Simulation summary

Q: What does GGA-PBEsol give for tetragonal MgCa2Si2Se7 [P-421m, #113] (remark: doubtful)?
A: The hole effective mass m_h* harmonically averaged over directions is 0.503 m0.

Task: estimate the evGW@r²SCAN result for SiGe3N4O2 [P1] (+4.5% biaxial strain in the (001) plane, other dimensions held).
Answer: calculated band gap 5.3 eV

Task: estimate the PBE0 result for orthorhombic LuYO3 [Pnma, #62] (-1.5% biaxial strain in the (100) plane).
Answer: calculated band gap 7.0 eV

Q: What does rigid-ion Morse (force field) give for CaSc2O4 [Pnma] (at 20 GPa)?
A: The volume per atom is 11 A^3/atom.
Experimentally, CaSc2O4 (Pnma) at ambient pressure has a volume of 11.80 Å³/atom (diffraction).

Task: estimate the TASK result for orthorhombic Al2Mn3B2 [Cmmm, #65] (spins alternating (001) planes).
Answer: density of states N(E) averaged over approximately E_F ± 0.4 eV 0.379 states/eV per atom and maximum atom-resolved spin moment 2.910 μ_B

Task: estimate the r2SCAN meta-GGA result for tetragonal Co2Sr2O5 [P4/mmm, #123].
Answer: R at 589 nm 29.53 %, 589 nm refractive index 1.606, optical constant k at λ = 589 nm 1.525, 193 nm refractive index 1.593 and optical constant k at λ = 193 nm 0.594

Q: What does MACE-MPA-0 (machine-learned potential) give for Ti10Mn8FeCu [I4/mmm]?
A: The incompressibility is 161 GPa.

Task: estimate the PET-OMat-S (machine-learned potential) result for LaAg2Sn2 [I4/mmm].
Answer: lowest optical-branch frequency at the BZ center (negative for an imaginary mode) 22.26 cm^-1

Task: estimate the OFR2 result for tetragonal Rh2CrCa [P4/mmm, #123] (at 12 GPa).
Answer: net magnetic moment μ 0.5 μB per atom

Q: What does rVV10 give for C16H10ZnN4O2 [P-1] (at 4 GPa) (remark: doubtful)?
A: The CBM effective mass is 4.33 m0.

Task: estimate the CHGNet 0.3.0+D3(BJ) (machine-learned potential) result for RbIBr2 [R-3m] (+2.4% uniaxial strain along [0001], other dimensions held).
Answer: uniaxial stress (tension positive) 0.276 GPa

Q: What does DFT-LDA give for tetragonal Sc2AsBi [P4/mmm, #123]?
A: The density of states N(E) averaged over approximately E_F ± 0.2 eV is 0.155 states/eV per atom and the average electron speed at the Fermi level is 5.858 10⁵ m/s.

Task: estimate the B3PW91 result for rhombohedral Pt2TiS6 [R-3, #148] (at 1.5 GPa).
Answer: calculated band gap 1.9 eV

Task: estimate the r2SCAN meta-GGA result for CoGa2S4 [I-4] (spins up-up-down).
Answer: maximum atom-resolved spin moment 2.411 μ_B and relative energy vs. the run started with all spins parallel -0.251 meV per Co atom

Q: What does r2SCAN meta-GGA give for tetragonal Ag3Zr [P4/nmm, #129]?
A: The formation energy per atom is 0.0 eV/atom.

Task: estimate the GGA-PBEsol result for cubic CdReSr2O6 [Fm-3m, #225] (remark: without LO-TO splitting).
Answer: highest Γ-point phonon frequency 852 cm^-1